First-principles data

1. rhombohedral perovskite KNbO3, -2% biaxial strain in the (10-10) plane: GGA-PBEsol volume 12.6 A^3/atom [measured: unstrained KNbO3 (P4mm): volume = 12.98 Å³/atom (diffraction)]
2. trigonal In4Ga2Se5S (P3m1, no. 156), -1.2% uniaxial strain along [1-100]: HSE06+D3 volume 27.5 A^3/atom
3. cubic FeTi2S4 (F-43m, no. 216), +3% biaxial strain in the (111) plane: GGA-PBEsol volume 17.7 A^3/atom
4. tetragonal BaLaTi2C5 (P4/mmm, no. 123): GGA-PBEsol volume 15.3 A^3/atom
5. tetragonal NbRhAu (I4mm, no. 107): r2SCAN meta-GGA volume 16.4 A^3/atom
6. orthorhombic C3H20N4O10 (Fmm2, no. 42): r2SCAN+rVV10 volume 7.7 A^3/atom [measured: volume = 8.10 Å³/atom (diffraction)]
7. SnAl2GeP4 (Fmm2): PET-MAD-S 1.6 (machine-learned potential) volume 21.4 A^3/atom
8. orthorhombic PtCu (Pmmn, no. 59): MEAM (force field) (remark: doubtful: it relaxed to a cell whose proportions differ from the given one's by over 8%) volume 13.8 A^3/atom
9. cubic YNi4Cd (F-43m, no. 216), +1% biaxial strain in the (001) plane: r2SCAN meta-GGA volume 14.3 A^3/atom
10. tetragonal USbBi (P4/nmm, no. 129), +1.2% biaxial strain in the (001) plane: GGA-PBEsol volume 27.7 A^3/atom
11. tetragonal Ti2MnPt2CuIn2 (P-4m2, no. 115): HSEsol (remark: doubtful: the cell isn't fully relaxed) volume 15.8 A^3/atom
12. rhombohedral Mg6S5Se (R3m, no. 160): r2SCAN meta-GGA volume 23.2 A^3/atom
13. anatase (TiO2), -1% biaxial strain in the (001) plane: Buckingham (force field) volume 11.2 A^3/atom [measured: unstrained TiO2 (I41/amd): volume = 11.37 Å³/atom (298 K, diffraction)]
14. monoclinic BaV3O8 (C2/m, no. 12): r2SCAN meta-GGA volume 15.1 A^3/atom
15. TbTe (Fm-3m), +1% biaxial strain in the (110) plane: MACE-MPA-0 (machine-learned potential) volume 29.8 A^3/atom [measured: unstrained TbTe (Fm-3m): volume = 28.51 Å³/atom (diffraction)]
16. trigonal Mg2Be4Se3Te3 (P3m1, no. 156): SG4 volume 22.4 A^3/atom